PBEsol predicts that TiNi2Al in No. 225 has an elastic constant C44 of 105.7 GPa, a Poisson's ratio (Hill average) of 0.326, a longitudinal speed of sound in a polycrystal of 6.540 km/s, a transverse speed of sound in a polycrystal of 3.323 km/s and an elastic Debye temperature of 479.4 K. Experiment gives TiNi2Al (Fm-3m) a Debye temperature of 411 K (calorimetric, low-temperature specific heat).

PBEsol predicts that VNbO4 in No. 65 (at the lattice parameters of TaNbO4) has a magnetic moment of 0.29 μB/atom.

PBE predicts that RuCoTiSi6 in No. 107 has a formation energy of -0.35 eV/atom.

PET-OMat-S (machine-learned potential) predicts that AuGaSe2 in No. 164 (remark: without LO-TO splitting) has a highest zone-center phonon of 153 cm-1.

PBEsol predicts that TiMo2C3 in No. 187 (remark: doubtful: it includes the strain energy of another functional's geometry) has a formation energy of -0.21 eV/atom.

PBE predicts that a sheet of BiIn2SbTe6 (+2% uniaxial strain along a shortest lattice vector, other dimensions held) has an energy relative to the unstrained cell of 1.475 meV/atom and a uniaxial stress, positive in tension of 0.725 N/m.

PBE predicts that CoCu in P3m1 (+0.5% biaxial strain in the (0001) plane) has a magnetic moment of 0.80 μB/atom.

LDA gives an atomically thin sheet of molybdenum diselenide (uniaxial strain of -1.2% in the sheet plane, transverse to the shortest primitive vector) a computed band gap of 1.62 eV.